Simulation summary

BiSnAu [F-43m, #216]
functional: DFT (PBEsol)
frequency of the lowest Γ-point optical mode (negative values denote imaginary frequencies): 87.76 1/cm

KHClI [Pm]
functional: CAM-B3LYP
calculated largest E_g near the Fermi energy: 7.459 eV
calculated HOMO-LUMO gap: 7.459 eV

IrRuMgGe [F-43m, #216], (110)-oriented surface, 8.5 Å thick film
functional: HSE06 hybrid DFT
work function: 4.39 eV

CdI2, S substituting for I in a sheet, 1 in 24
functional: DFT (PBEsol)
EA: 6.15 eV

kesterite SnZnCuAgSe₄, Bi_Sn center, 1-in-4 replacement
functional: DFT (PBEsol)
ΔE_sub: 0.86 eV

β-CuCNS [P6₃mc, #186], Pb_Cu center, 1-in-8 replacement
functional: DD-RSH-CAM
remark: doubtful
calculated largest E_g near the Fermi energy: 1.823 eV
experiment: undoped CuCNS (P63mc): band gap = 3.6 eV

NiZr₃O [Cmcm, #63]
functional: r2SCAN meta-GGA
a: 3.335 Å
lattice constant b: 10.95 Å
unit cell dimension c: 8.789 Å
density ρ: 7.212 g/cm³
average nearest-neighbor distance: 2.366 Å
average nearest-neighbor distance around Ni (CN = 6): 2.653 Å

SeS [P2₁2₁2₁, #19], N_S center (site 2 of 2), 1-in-16 replacement
functional: HSE06+D3(BJ)
calculated largest E_g near the Fermi energy: 1.302 eV
calculated HOMO-LUMO gap: 1.302 eV
net μ_spin per cell: 1 μ_B
maximum local spin moment: 0.342 μ_B

H₃OBr [R3m, #160]
functional: DFT-LDA
calculated minimum direct band gap: 4.115 eV

L12 PtFe₃ [Pm-3m, #221], Sn_Pt center, 1-in-8 replacement
functional: BEEF-vdW
remark: doubtful
net μ_spin per cell: 63.32 μ_B

CoUPbBaO₆ [F-43m, #216]
functional: OFR2
remark: doubtful
V/N: 13.2 Å³/atom

Al₈Zr₃Y [P3m1, #156]
functional: rev-vdW-DF2
DOS near E_F (about ±0.4 eV): 0.417 states/eV per atom

AgCo₄Nb₂Ti [C2/m, #12]
functional: r2SCAN meta-GGA
remark: doubtful
mixing enthalpy with respect to R-3m Ti₃Co₄Ag and R-3m Nb₃Co₄Ag: -36.36 meV/atom

Hf2TiS2Se4 [P-3m1]
functional: DFT-LDA
remark: doubtful: the average over energy may be far from the value at the Fermi level itself, and can even change the other way
DOS near E_F (about ±0.4 eV): 0.255 states/eV per atom

CaIr2Zn4 [I4/mmm], (101) surface, 8.2 Å film
functional: HSE06 hybrid DFT
work function: 4.66 eV

AlIn₆N₇ [R3m, #160], Sn_Al center, 1-in-4 replacement
functional: DFT (PBEsol)
remark: doubtful: it includes the strain energy of another functional's geometry
ΔE_sub: 2.35 eV

GeSi7C2 [R3m], neutral Si vacancy (site 2 of 7), 30-atom cell
functional: TM
DOS near E_F (about ±0.4 eV): 0.178 states/eV per atom

In5AlAs6 [P3m1], neutral In vacancy (site 4 of 5), 36-atom cell
functional: r2SCAN meta-GGA
average outward movement of the atoms coordinating the defect site: -0.318 Å
maximum host-atom displacement Δr_max: 0.360 Å

Ni₄CoFeS₈ [I-4m2, #119]
functional: HISS+SOC
remark: doubtful: the run may have ended in a false, metastable or unconverged electronic or spin state
DOS near E_F (about ±0.4 eV): 0.355 states/eV per atom

Co3RuNi2Ga6 [I4mm]
functional: PET-OMat-S (machine-learned potential)
ΔE_f: -0.30 eV atom⁻¹

D022 Pd₃Ta [I4/mmm, #139], Si_Pd center (site 1 of 2), 1-in-27 replacement
functional: HISS
DOS near E_F (about ±0.4 eV): 0.253 states/eV per atom

TiHf₅N₆ [P-6m2, #187], Bi_Hf center (site 3 of 3), 1-in-20 replacement
functional: r2SCAN meta-GGA
a: 3.130 Å
unit cell dimension c: 16.24 Å
average of the 6 shortest interatomic distances from the doping site: 2.432 Å
change in cell volume per atom: 1.690 %

Pd₆TaCa [P4/mmm, #123]
functional: r2SCAN+SOC
remark: doubtful
DOS near E_F (about ±0.4 eV): 0.255 states/eV per atom

NiCoMo [P3m1, #156]
functional: vdW-DF-cx
DOS near E_F (about ±0.2 eV): 1.159 states/eV per atom
mean Fermi velocity ⟨v_F⟩: 2.993 10⁵ m/s
DOS spin polarization near E_F: -2.87 %
maximum local spin moment: 0.756 μ_B